Computed values

Within PBEsol, Cu2ZnSnSe4 (I-42m) (-2.4% biaxial strain in the (110) plane, other dimensions held) is found to have an average nearest-neighbor distance ⟨dNN⟩ of 2.382 Å, a shortest Se–neighbor distance in the first coordination shell of 2.348 Å and a longest Se–X distance (X = first-shell neighbor) of 2.561 Å.
Within revTPSS, ZrWN2 (P-6m2) is found to have a cell volume per atom of 11 Å^3/atom.
Within PBE, Co4GeSi3 (R3) (ε_[1-100] = -2%, uniaxial) is found to have a cell parameter along the c axis of 7.864 Å, a calculated density of 7.259 g/cc, an average nearest-neighbor distance ⟨dNN⟩ of 2.325 Å, a shortest Si–neighbor distance in the first coordination shell of 2.298 Å, a longest Si–X distance (X = first-shell neighbor) of 2.821 Å and a mean transverse strain ε_trans of 0.579 %.
barium chloride (BaCl2) (P-62m) was studied in PBE+D3(BJ), where its energy difference ΔE with respect to the Pnma phase equals 3.40 meV/atom.
Within r2SCAN, Pb2SnS3 (P-3m1) is found to have a calculated min. direct gap of 0.293 eV.
silica (SiO2) (I4_1/amd) (ε_[100] = -0.8%, uniaxial) was studied in HSE06@PBE, where its calculated min. direct gap equals 8.601 eV. Experimentally, unstrained SiO2 (P42/mnm) has an optical gap of 8.75 eV (single crystal, 290 K, optical absorption threshold).
Ti3O5 (C2/m) (-1% biaxial strain in the (100) plane) was studied in r2SCAN (remark: doubtful), where its DOS near EF (about ±0.4 eV) equals 0.374 states/eV per atom.
Within PBEsol, Ca6CoNiTi2O12 (R32) is found to have a calculated band gap Eg of 0.0 eV.
Within PBE, LiNiO2 (I41/amd) is found to have a calculated band gap Eg of 0.0 eV. As measured, LiNiO2 (R-3m) has a band gap of 0.4 eV (powder).
Within LDA, FeSe (Cmme) is found to have a cell volume per atom of 18 Å^3/atom. Experiment gives FeSe (P4/nmm) a volume of 19.68 Å³/atom (293 K, diffraction).
CrN (I4/mmm) (+1% uniaxial strain along [001]) was studied in revPBE (remark: doubtful), where its DOS near EF (about ±0.4 eV) equals 0.520 states/eV per atom.
MgGeSi2O6 (R3) was studied in PBE, where its enthalpy of formation equals -2.3 eV/atom.
Within HSE06@PBE, SnGeSi2O8 (P2/m) (uniaxial ε_[010] = +3%, ε⊥ = 0) is found to have a calculated min. direct gap of 3.547 eV.
Within MACE-MPA-0 (machine-learned potential), BiScAl2O6 (I-42m) is found to have a cell volume per atom of 10 Å^3/atom.
HInO2 (Pa-3) was studied in HSE06, where its calculated band gap Eg equals 3.3 eV. Experiment gives HInO2 (phase not stated) a band gap of 3.7 eV.
Within PBEsol, FePd3B4 (Pm) is found to have a cell volume per atom of 10 Å^3/atom.
InB2P3 (Cmcm) was studied in PW91, where its DOS near EF (about ±0.4 eV) equals 0.159 states/eV per atom.
Within LDA, CdZn3O4 (C2/m) (remark: without LO-TO splitting) is found to have an ω_max(Γ) of 519 cm-1.
VZrCN (R3m) was studied in PBE, where its enthalpy of formation equals -1.0 eV/atom.
Within PBEsol, Y3ReB7 (Cmcm) (-2.4% equibiaxial strain in (001)) is found to have a cell volume per atom of 11 Å^3/atom. When unstrained Y3ReB7 (Cmcm) is measured, the volume is 11.98 Å³/atom (diffraction).
Within PET-OMAD-S (machine-learned potential), RbAuSe (Cmcm) (+4.5% [001]/[010] shear strain) is found to have a strain energy Es of 2.462 meV/atom and a shear stress σs of 0.556 GPa.
Within PBEsol, InGaSeTe (Ima2) (-3.6% (001) biaxial strain, out-of-plane dimension fixed) is found to have a strain energy Es of 20.18 meV/atom and a half-trace of the in-plane stress tensor (compression negative) of -3.647 GPa.
In2AlGaN4 (Cm) (+0.5% equibiaxial strain in (100)) was studied in PBEsol, where its mh* (harmonic average over directions) equals 0.275 m₀, its strain energy Es equals 0.598 meV/atom and its half-trace of the in-plane stress tensor (compression negative) equals 1.585 GPa.
Within r2SCAN, Cu3VSe2S2 (Cmm2) (-1.2% biaxial strain in the (010) plane) is found to have a cell volume per atom of 20 Å^3/atom.